Calculated properties

GeO₈SiSr₄ (F222) by rigid-ion Morse (force field) -> volume 16.2 Å3/atom
PdSiTe (F4̄3m) by r²SCAN-L -> volume 21.6 Å3/atom
GeO₄Sr₂ (P2₁/m) by MS-B86bl -> volume 16.5 Å3/atom
Cd₂HgSe₄Zn (Cm) by HSE06 -> volume 27.5 Å3/atom
Pb₂Se₅Sn₄Te (P3m1) by r2SCAN -> volume 29.1 Å3/atom
Bi₂S₃ (R3̄c) by SOGGA -> volume 26.9 Å3/atom [measured: Bi2S3 (Pnma): volume = 25.35 Å³/atom (diffraction)]
Sn6Si3Ge (R3m) by r2SCAN -> volume 29.1 Å3/atom
CsLiSe₂Zn (I4̄m2) by PET-OMAD-S (machine-learned potential) -> volume 24.8 Å3/atom
Rh8CoNi (P2/m) by PET-OMat-S (machine-learned potential) -> volume 13.5 Å3/atom
AgCuGeS₄Zn (I4̄) by r2SCAN -> volume 20.0 Å3/atom
Ga₂InN₃ (Imm2), 5 GPa by r2SCAN -> volume 12.4 Å3/atom
AlInMgO₄ (R3m) by PET-MAD-S 1.6+D3(BJ) (machine-learned potential) -> volume 11.0 Å3/atom
BaFScSi (P4/nmm), +1.5% equibiaxial strain in (100) by r2SCAN -> volume 25.7 Å3/atom
Ni₂Si₂Zr (I4/mmm), -2.25% equibiaxial strain in (110) by HSE06 -> volume 13.2 Å3/atom [measured: unstrained Ni2Si2Zr (I4/mmm): volume = 13.61 Å³/atom (diffraction)]
Al₃CoGa₂Sc₃ (P6̄2m) by PBEsol -> volume 16.7 Å3/atom
Al₆As₃PSb₂ (P3m1) by PET-OMat-S (machine-learned potential) -> volume 25.2 Å3/atom
BeHg2O3 (Imm2) by r2SCAN -> volume 13.0 Å3/atom
chalcopyrite AgFeSe₂ by PBEsol -> volume 22.6 Å3/atom
BaCs₂SSe₃Zn₂ (Cm) by PBEsol -> volume 31.6 Å3/atom
Ge₆TaW₂ (C222) by vdW-DF3-opt1 -> volume 15.4 Å3/atom
N₂SrTi (I4̄2d) by r²SCAN+D3(BJ)-ATM -> volume 15.4 Å3/atom
Mg₅SrTe₆ (C2/m) by B1WC -> volume 27.3 Å3/atom
Sr2ZrSnO6 (Pm) by HSE06 -> volume 18.5 Å3/atom
NiIr3 (Pm-3m) by MACE-MPA-0 (machine-learned potential) -> volume 13.8 Å3/atom